crystal, space group, system, method, remark, result, measured
HfTiMoCo, P4mm, -, PET-OMat-S (machine-learned potential), -, lowest Γ-point phonon frequency excluding acoustic modes (imaginary reported as negative) 98.06 1/cm, -
rhombohedral Eu₂PBr, "R-3m, rhombohedral", -1% uniaxial strain along [11-20], PBEsol, -, average Fermi velocity 0.500 10⁵ m/s; spin polarization P close to the Fermi level 95.02 %; maximum spin magnetic moment on a single atom 6.558 Bohr magnetons; strain energy 0.636 meV atom⁻¹; tension-positive uniaxial stress -0.629 GPa, -
rhombohedral MgSn₃C₄N₈, "R-3m, rhombohedral", -, r2SCAN, -, crystal density 3.814 g cm⁻³; average nearest-neighbor distance ⟨dNN⟩ 1.529 Å; unit cell dimension a 7.439 Å; c-axis length 14.73 Å; average distance from the Sn site to its 6 nearest neighbors 2.560 Å, -
trigonal NaAcFeH₆, "P3m1, trigonal", -, DD-r2SCANH, -, computed band gap Eg 2.8 eV, -
orthorhombic Ti₂SiGe, "Pmmm, orthorhombic", -, PBEsol, -, average volume per atom 15 Å3/atom, -
tetragonal Mn₂Ga₅, "P4/mbm, tetragonal", +1.2% biaxial strain in the (110) plane, HSE06, -, density of states within about 0.4 eV of the Fermi energy 0.344 states/eV per atom; spin polarization P close to the Fermi level -14.39 %; maximum spin magnetic moment on a single atom 3.622 Bohr magnetons, "unstrained Mn2Ga5 (P4/mbm): ordered moment = 1.777 μB (for Mn, neutron diffraction)"
monoclinic C₆H₁₅N₃O₇, "P2₁, monoclinic", at 3 GPa, HSE06+D3(BJ), -, average volume per atom 8 Å3/atom, "C6H15N3O7 (P21) at ambient pressure: volume = 8.63 Å³/atom (98 K, diffraction)"
trigonal HfZrSnSe₆, "P312, trigonal", -, r2SCAN+rVV10, -, ΔEf -1.1 eV per atom, -
rhombohedral Ge₄SnSTe₄, "R-3m, rhombohedral", at 2 GPa, BEEF-vdW, -, average volume per atom 27 Å3/atom, -
Ag5Cu3, Amm2, -, r2SCAN, -, longest Ag bond length in the first coordination shell 3.169 Å, -
rhombohedral Ni₃In₂Sn₃, "R-3m, rhombohedral", -, LDA, -, computed band gap Eg 0.0 eV, -
trigonal Ta₃V₂Mo₄, "P-3m1, trigonal", -, HSE06, -, ΔEf -0.1 eV per atom, -
tetragonal CuAl₂AsSe₂, "I-4m2, tetragonal", -, M06-2X, -, computed band gap Eg 4.4 eV, -
monoclinic Ag₂ZnGeSe₃Te, "Cm, monoclinic", -, r2SCAN, -, unit cell dimension a 8.234 Å; b lattice parameter 8.047 Å; c-axis length 7.520 Å; crystal density 5.699 g cm⁻³; average nearest-neighbor distance ⟨dNN⟩ 2.494 Å, -
orthorhombic NaS (sodium disulfide), "Cmce, orthorhombic", -, PBEsol, doubtful: it relaxed to a cell whose proportions differ from the given one's by over 8%, average volume per atom 22 Å3/atom, NaS (R-3m): volume = 26.23 Å³/atom (diffraction)
orthorhombic SrCaIrPtSn₄, "Amm2, orthorhombic", -1% biaxial strain in the (001) plane, PBEsol, -, average volume per atom 23 Å3/atom, -
trigonal Re₂VS₄Te₂, "P3m1, trigonal", -, r2SCAN+D3(BJ), -, crystal density 7.068 g cm⁻³; average nearest-neighbor distance ⟨dNN⟩ 2.485 Å; unit cell dimension a 3.358 Å; c-axis length 19.41 Å; average distance from the Re site to its 6 nearest neighbors 2.403 Å, -
monoclinic InAl₂GaP₃As, "Pm, monoclinic", -, HSE06, -, computed lowest direct band-gap energy E_dir 2.193 eV, -
orthorhombic TiAu₄, "Pnma, orthorhombic", -, r2SCAN, -, average volume per atom 17 Å3/atom, -
Ca3NiN3, Cmcm, -, r2SCAN, -, magnetic moment 0.2 μB/atom, -
TaPd2Cu, Fmmm, -, r2SCAN, -, average volume per atom 15 Å3/atom, -
trigonal YSc₂Se₃, "P-3m1, trigonal", on the lattice of YSc2S3, r2SCAN, -, density of states within about 0.2 eV of the Fermi energy 0.450 states/eV per atom, -
orthorhombic Y₄PdGa₃, "Imm2, orthorhombic", -, PBEsol, -, density of states within about 0.2 eV of the Fermi energy 0.811 states/eV per atom, -
tetragonal YCr₂Ga₂, "I4/mmm, tetragonal", -, PBEsol, -, density of states within about 0.2 eV of the Fermi energy 0.619 states/eV per atom; maximum spin magnetic moment on a single atom 2.243 Bohr magnetons, -